Ca2ZnSi2O7 (P-421m) by r2SCAN+D3 => static dielectric constant 10.3 [experiment: static permittivity 11 (polycrystal, microwave measurement)]
orthorhombic K<sub>2</sub>CrO<sub>4</sub> (Pnma) by r2SCAN+D4 => static dielectric constant 6.9 [experiment: static permittivity 7.3 (293 K)]
rutile MnF<sub>2</sub> by r2SCAN, with HSE06's ε∞ => static dielectric constant 7.6
orthorhombic DyFeO<sub>3</sub> (Pnma) by r2SCAN, with HSE06's ε∞ => static dielectric constant 28.1 [experiment: static permittivity 24.2 (along b, 2 K, LCR meter at 27 kHz)]
B2 TlBr by PBEsol => static dielectric constant 50.7 [experiment: static permittivity 29.8 (table mostly at 300 K)]
tetragonal PbO (P4/nmm) by HSE06+D3 => static dielectric constant 16.3 [experiment: static permittivity 25.9 (tetragonal, 298 K)]
B1 BaSe by r2SCAN => static dielectric constant 12.3 [experiment: static permittivity 10.7]
Ba3NiTa2O9 (P-3m1) by PBE+U => static dielectric constant 32.6 [experiment: static permittivity 23 (ceramic, at 7 GHz)]
LiAl(PO4)(OH) (P-1) by revPBE+D3 => static dielectric constant 7.3
cubic BaF2 (Fm-3m) by r2SCANh => static dielectric constant 7.5 [experiment: static permittivity 7.33 (fluorite, single crystal, at 1 MHz)]
BIBO (BiB<sub>3</sub>O<sub>6</sub>) by HSEsol => static dielectric constant 8.0 [experiment: static permittivity 13.8 (α, single crystal, 298 K, eps33 component, constant stress, impedance method)]
zinc-blende CuCl by HSE06+D3 => static dielectric constant 5.7 [experiment: static permittivity 7.9 (γ)]
α-NbO<sub>2</sub> (I4<sub>1</sub>/a) by r2SCAN => static dielectric constant 30.9 [experiment: static permittivity 28 (low-temperature phase (distorted rutile), in the basal plane, 298 K, IR reflectance oscillator fit)]
rutile MgF2 (P42/mnm) by HSE06+D3 => static dielectric constant 5.2 [experiment: static permittivity 5.29 (at 300 K, by the two-fluid substitution method, on a polycrystal)]
LiIO3 (P63) by PBE+D3 => static dielectric constant 8.8 [experiment: static permittivity 6.6 (for longitudinal-wave transducer element)]
rock-salt NaBr by RPBE => static dielectric constant 8.5 [experiment: static permittivity 6.4]
monoclinic BaCuB<sub>2</sub>O<sub>5</sub> (C2) by r2SCAN+D4, with HSE06's ε∞ => static dielectric constant 7.4 [experiment: static permittivity 7.3 (ceramic, microwave frequency)]
Ag2MoO4 (Fd-3m) by PBEsol => static dielectric constant 11.3 [experiment: static permittivity 8.08 (ceramic, microwave frequency, sintered at 450 °C)]
cubic NiO by PBE+U => static dielectric constant 13.9 [experiment: static permittivity 11.75 (298 K)]
YAlO<sub>3</sub> perovskite by r2SCAN => static dielectric constant 16.5 [experiment: static permittivity 16 (298 K)]
sillenite Bi<sub>12</sub>GeO<sub>20</sub> by r2SCANh => static dielectric constant 38.6 [experiment: static permittivity 38 (298 K, clamped)]
B3 AlP by LDA => static dielectric constant 10.5 [experiment: static permittivity 9.8 (300 K)]
cubic Na<sub>2</sub>WO<sub>4</sub> (Fd-3m) by LDA => static dielectric constant 5.7 [experiment: static permittivity 5.8 (ceramic, microwave frequency, cold sintered, >92% dense)]
tetragonal spinel LiZnNbO<sub>4</sub> (P4<sub>3</sub>22) by r2SCAN+rVV10 => static dielectric constant 15.8 [experiment: static permittivity 15.6 (powder, microwave dielectric measurement)]